Calculated properties

At the r2SCAN+rVV10 level, the (101) surface of RbNaPbO3 (space group P21/m) shows a surface formation energy of 0.53 J m⁻².
At the r²SCAN level, orthorhombic Ta5Mo6Fe (space group Immm) shows a V/N of 16.2 Å³ per atom.
According to diffusion Monte Carlo on cohesion (with LDA's fixed nodes), Sr3AlO4F (space group I4/mcm) has a cohesive energy E_coh from diffusion quantum Monte Carlo of 5.67 eV/atom.
At the r²SCAN level, cubic Ti3PtN (space group Pm-3m) shows a compression modulus of 217 GPa.
When Mg3N2 (anti-bixbyite, Ia-3) is measured, the band gap is 2.8 eV. At the HSE level, Mg3N2 (space group Pn-3m) shows a calculated E_gap of 2.21 eV.
At the r²SCAN level, the (001) surface of V2SiO5 (space group I41/amd) shows an ionization energy of 4.59 eV.
According to r2SCANh, Ca2FeIrO6 (space group P21/c) has a calculated E_gap of 1.05 eV.
According to HSE, orthorhombic K3CrO4 (space group Fmm2) has a formation energy of -1.76 eV/atom.
At the r²SCAN level, orthorhombic TaNiH3 (space group Cmcm) shows a formation energy of -0.11 eV/atom.
According to r2SCAN+U, orthorhombic Ba3FeO5 (space group Pnma) has a magnetic moment of 0.00 Bohr magnetons per atom.
At the r²SCAN level, the (0001) surface of ScRuSi (space group P-62m) shows a surface formation energy of 2.28 J m⁻².
Experimentally, BeSe (F-43m) has a cohesive energy of 725 kJ/mol, or 3.76 eV per atom (heats of formation). According to diffusion Monte Carlo on cohesion (with LDA's fixed nodes), zinc-blende BeSe (space group F-43m) has a cohesive energy E_coh from diffusion quantum Monte Carlo of 3.94 eV/atom.
According to r²SCAN, rhombohedral Lu2FeAl3(12-32) (space group R-3m) has a workfunction of 3.74 eV.
According to r²SCAN, orthorhombic YPdGa (space group Pnma) has a formation energy of -0.95 eV/atom.
At the HSE level, olivine-type Mg2SiS4 (space group Pnma) shows a calculated Eg^dir of 4.03 eV.
According to r2SCAN+rVV10, monoclinic Hg2InBi5 (space group Cm) has a compression modulus of 38 GPa.
At the r²SCAN level, hexagonal ScTe (space group P63/mmc) shows a formation energy of -1.32 eV/atom.
At the r²SCAN level, orthorhombic Y3Co4 (space group Immm) shows a formation energy of -0.10 eV/atom.
At the r²SCAN level, monoclinic CaPrNi2O6(101) (space group P21/m) shows a surface formation energy of 1.46 J m⁻².
At the r2SCAN+rVV10 level, tetragonal TiTe4 (space group P4/mcc) shows a V/N of 29.3 Å³ per atom.
Experimentally, PbZrS3 (Pnma) has a volume of 23.63 Å³/atom (diffraction). According to HSE06+D3, orthorhombic PbZrS3 (space group Pnma) has a V/N of 22.5 Å³ per atom.
Measurements on YPb3 (Pm-3m) find a band gap of 0 eV (L1_2, a metal, no gap). At the r²SCAN level, cubic YPb3 (space group Pm-3m) shows a calculated E_gap of 0.00 eV.
According to HSE, rhombohedral BiInS2 (space group R-3m) has a calculated Eg^dir of 0.24 eV, a calculated Eg (with SOC) of 0.14 eV, a density of 6.08 g/cm³ and an E_hull (compound itself excluded from the hull) of 168 meV per atom.
According to r2SCAN+rVV10, the (100) surface of CaRh2O4 (space group Pnma) has an ionization energy of 2.39 eV.